compound  symmetry  method  average volume per atom [Å³/atom]  experimental value
CdP<sub>4</sub>  P2<sub>1</sub>/c  vdW-DF-cx  20.2  volume = 20.67 Å³/atom (diffraction)
CeCu2Si2  I4/mmm  r2SCAN, at 300 K with vibrations  16.6  volume = 16.59 Å³/atom (198 K, diffraction)
cassiterite (SnO<sub>2</sub>)  -  RPBE  12.9  volume = 11.91 Å³/atom (diffraction)
BaZnOS  Cmcm  PBE+D3  19.2  volume = 19.47 Å³/atom (240 K, diffraction)
A15 V<sub>3</sub>Ir  -  PBE0  13.2  volume = 13.70 Å³/atom (diffraction)
Ag<sub>2</sub>PdO<sub>2</sub>  Immm  r2SCAN  13.7  volume = 13.56 Å³/atom (diffraction)
D022 VNi3  I4/mmm  revTPSS  10.7  volume = 11.14 Å³/atom (diffraction)
Ti<sub>5</sub>Si<sub>3</sub>  P6<sub>3</sub>/mcm  r2SCAN-L  15.3  volume = 15.57 Å³/atom (diffraction)